First-principles data

PBEsol run on tetragonal Sc₂InAlN₄ (P4/mmm, No. 123) (remark: doubtful) finished: mean electronic relative permittivity = 10.43, long-wavelength refractive index (mean over directions) = 3.230
HSE06@PBE run on NaGaSi₂O₆ clinopyroxene, +1.5% axial strain in the [100] direction finished: theoretical smallest direct gap = 5.921 eV
r²SCAN+D3(BJ)-ATM run on K2TaBiO6 (Fm-3m) finished: lowest optical phonon at the zone centre (negative if imaginary) = 90.62 cm⁻¹, birefringence (extraordinary less ordinary index) = 0.000
HSE06@PBE run on GeSi7 (I-42m) finished: theoretical band gap = 1.04 eV
PBE+D3(BJ) run on trigonal Mo₂SSe₃ (P-3m1, No. 164) finished: volume = 19.1 Å³/atom
WC run on Hf2ZrSe6 (Immm) (remark: doubtful: it includes the strain energy of another functional's geometry) finished: energy of formation = -1.03 eV/atom
PET-MAD-S 1.6 (machine-learned potential) run on trigonal GaAl₃N₄ (P3m1, No. 156), under biaxial strain of -1.5% in the (0001) plane, other dimensions fixed finished: energy relative to the unstrained cell = 7.634 meV/atom, mean in-plane stress, positive in tension = -7.910 GPa
PBE run on trigonal Sc₂GaN₃ (P-3m1, No. 164) finished: theoretical smallest direct gap = 2.000 eV
r²SCAN run on triclinic ScInSiGeO₇ (P1, No. 1) finished: volume = 12.2 Å³/atom
PBE run on CaH₂O₂, two-dimensional structure, strained -1.5% along both in-plane axes finished: lowest optical phonon at the zone centre (negative if imaginary) = 237.2 cm⁻¹
PBE run on rhombohedral CdAl₄ (R-3m, No. 166) finished: density of states within about 0.2 eV of the Fermi level = 0.422 states/eV per atom
PBEsol run on rhombohedral GaAlSb₂ (R3m, No. 160) finished: volume = 29.0 Å³/atom
PBEsol run on beta-Cu₂P₂O₇ finished: shortest distance from O to its first shell of neighbours = 1.520 Å, longest distance from O to its first shell of neighbours = 1.581 Å
PBEsol run on rhombohedral Sb, -1% equibiaxial strain in (0001) (remark: doubtful) finished: density of states within about 0.2 eV of the Fermi level = 0.113 states/eV per atom
PBE+D3(BJ) run on In2Ga2SSe3 (P3m1) finished: energy of formation = -0.52 eV/atom
MACE-MPA-0 (machine-learned potential) run on orthorhombic MnCoPdNi (Pmmm, No. 47) finished: volume = 12.8 Å³/atom
PBEsol run on Ti4GeSi7 (C2), -3.6% uniaxial strain along [010] finished: lattice constant a = 4.805 Å, lattice constant b = 7.931 Å, lattice constant c = 8.550 Å, density = 4.696 g/cm³, mean distance to the nearest neighbour = 2.523 Å, shortest distance from Si to its first shell of neighbours = 2.493 Å
PET-MAD-S 1.6 (machine-learned potential) run on B1 NbC, at p = 1.5 GPa finished: volume = 11.3 Å³/atom; vs experimental value: NbC (Fm-3m) at ambient pressure: volume 11.16 Å³/atom (diffraction)
SevenNet-0 (machine-learned potential) run on cubic Pt₃Bi₂Se₂ (I2₁3, No. 199), -2% axial strain in the [110] direction finished: volume = 23.0 Å³/atom
PBE run on 2H-AlP, +1% axial strain in the [1-100] direction finished: mean transverse strain = -0.244 %
PBE run on orthorhombic Ga₂AlAs₃ (Imm2, No. 44), -1.5% equibiaxial strain in (001) finished: theoretical smallest direct gap = 0.673 eV
LDA run on orthorhombic PbCdSSe (Amm2, No. 38) finished: energy of formation = -0.36 eV/atom
PBE run on tetragonal KCuO (P4/mmm, No. 123) finished: elastic Debye temperature = 327.2 K
PBEsol run on ScIn3B2N6 (Cm) finished: hole mass (harmonic mean over directions) = 0.318 m_e